Computed values

At the HSE06 hybrid DFT level, LiPb3SiSe4Br3 (P63) shows a volume of 28.9 Å³/atom.
At the HSE06 hybrid DFT level, Al₂Ca₃Ge₃O₁₂ garnet shows a volume of 11.1 Å³/atom.
When Cu6Y2Ba4O13 (Pmmm) is measured, the volume is 14.02 Å³/atom (diffraction). According to r2SCAN meta-GGA, ortho-II Cu₆Y₂Ba₄O₁₃ has a volume of 13.9 Å³/atom.
At the r2SCAN meta-GGA level, TaZr₂NaC₂O₂ (R3̄m, no. 166) shows a volume of 12.2 Å³/atom.
According to r2SCAN meta-GGA, Ga₃NaGe (P4/mmm, no. 123) has a volume of 20.3 Å³/atom.
According to r²SCAN+rVV10, NaTeO₃F (P2₁/c, no. 14) has a volume of 13.6 Å³/atom.
At the r2SCAN meta-GGA level, Mg2Sn5Te8 (R-3m) shows a volume of 33.4 Å³/atom.
At the r2SCAN meta-GGA level, MgCa₂N₂ (Cmc2₁, no. 36) shows a volume of 14.8 Å³/atom.
At the r²SCAN+rVV10 level, RbIr4Al3Sn (P4/nmm) shows a volume of 18.4 Å³/atom.
At the r²SCAN+rVV10 level, GeSi₅C₆ (P4̄m2, no. 115) shows a volume of 10.6 Å³/atom.
At the r2SCAN meta-GGA level, Tc₂TaZr (Fm3̄m, no. 225) shows a volume of 16.7 Å³/atom.
Measurements on MgTe (P63mc) find a volume of 33.00 Å³/atom (diffraction). At the r2SCAN meta-GGA level, MgTe (F-43m) shows a volume of 33.8 Å³/atom.